Al2Sc3InN6 (#156), on the lattice of InGa3Al2N6
functional: BLYP
calculated minimum direct energy gap: 2.298 eV

lanthanum metaborate (LaB3O6) (#5)
functional: PBE
calculated minimum direct energy gap: 4.795 eV

ordered K0.5Li0.5TaO3 (#38)
functional: HSE06@PBE
calculated minimum direct energy gap: 4.601 eV

Zr3N4 (Fd-3m)
functional: PBEsol
calculated minimum direct energy gap: 0.675 eV
experiment: Zr3N4 (cubic (c-Zr3N4), I-43d): band gap = 1.6 eV

geikielite (MgTiO3) (R-3)
functional: HSEsol
calculated minimum direct energy gap: 5.317 eV
experiment: band gap = 3.7 eV (298 K)

GeTiO4 (#65), on the lattice of GeSiO4
functional: PBE0
calculated minimum direct energy gap: 3.930 eV

ordered CsCl0.6Br0.4 (#65), +1% uniaxial strain along [010]
functional: PBE0@PBE
calculated minimum direct energy gap: 6.807 eV

scheelite-type thorium germanate, +1.5% biaxial strain in the (001) plane
functional: HSE03
calculated minimum direct energy gap: 5.637 eV

ordered Cd0.5Zn0.5Te (#156), -1.6% biaxial strain in the (0001) plane
functional: HSE06
calculated minimum direct energy gap: 1.468 eV

MnPS3 (C2/m), -3% uniaxial strain along [100]
functional: LDA
calculated minimum direct energy gap: 0.839 eV
experiment: unstrained MnPS3 (monoclinic, C2/m): optical gap = 3.0 eV

carbon dioxide (CO2) (#181)
functional: PW91
calculated minimum direct energy gap: 5.990 eV

ZnSiN2 (P3m1), +3.6% biaxial strain in the (0001) plane
functional: GW (G₀W₀@PBE)
calculated minimum direct energy gap: 1.183 eV

ordered Al0.5In0.5N (#129)
functional: HSE06
calculated minimum direct energy gap: 2.642 eV
experiment: Al0.5In0.5N (alloy, wurtzite, P63mc): optical gap = 2.56 eV (film, sputtered on sapphire, degenerate n-type 10^20-10^21 cm-3, Burstein-Moss shifted)

SnSSe (#186), +0.75% biaxial strain in the (0001) plane
functional: PBE
calculated minimum direct energy gap: 0.909 eV

SnPbC2 (#156)
functional: HSE06
calculated minimum direct energy gap: 0.461 eV

Pb3GeSe4 (#8), at 3 GPa
functional: rev-vdW-DF2
calculated minimum direct energy gap: 0.333 eV

cubic perovskite sodium niobate
functional: TASK
calculated minimum direct energy gap: 3.248 eV
experiment: NaNbO3 (Pbcm): smallest direct gap = 4.45 eV (295 K, spectroscopic ellipsometry)

Cu4ScGa3O8 (P-3m1)
functional: r²SCAN
calculated minimum direct energy gap: 1.762 eV

SnTiPb2O6 (#225), -1% uniaxial strain along [110]
functional: PBEsol
calculated minimum direct energy gap: 2.578 eV

wurtzite aluminum nitride
functional: HSE03
calculated minimum direct energy gap: 5.162 eV
experiment: band gap = 6.1 eV

tetragonal PbTiO3 (P4mm)
functional: GLLB-SC
calculated minimum direct energy gap: 3.642 eV

SnHfPb2O6 (#87)
functional: PBE
calculated minimum direct energy gap: 2.484 eV

BiCuOCl2 (#63)
functional: HSE06
calculated minimum direct energy gap: 1.581 eV

Zn3Cd3Se2Te4 (#156), +3% uniaxial strain along [1-100]
functional: HSE06@PBE
calculated minimum direct energy gap: 0.770 eV

Ge3Si3N8 (Pm), -1% biaxial strain in the (010) plane
functional: HSE06@PBE
calculated minimum direct energy gap: 5.112 eV

WSTe (R3m)
functional: PBE+D3(BJ)
calculated minimum direct energy gap: 1.667 eV

Li2NbOF5 (P31)
functional: HSE06@PBE
calculated minimum direct energy gap: 6.483 eV

ordered Ge0.5Si0.5O2 (#65), +2% biaxial strain in the (001) plane
functional: RPBE
calculated minimum direct energy gap: 2.673 eV

GaAl2YN4 (#65)
functional: PBEsol
calculated minimum direct energy gap: 2.032 eV

wurtzite CdSe (P63mc), -0.8% biaxial strain in the (11-20) plane
functional: PBEsol
calculated minimum direct energy gap: 0.531 eV
experiment: unstrained CdSe (α, P63mc): band gap = 1.74 eV (298 K)

aluminum arsenate (AlAsO4) (#82)
functional: PBE0@PBE
calculated minimum direct energy gap: 6.980 eV

ordered In0.5Ga0.5N (#156)
functional: HSE06
calculated minimum direct energy gap: 1.455 eV
experiment: In0.5Ga0.5N (alloy, wurtzite, P63mc): band gap = 1.75 eV (film, 295 K, optical absorption)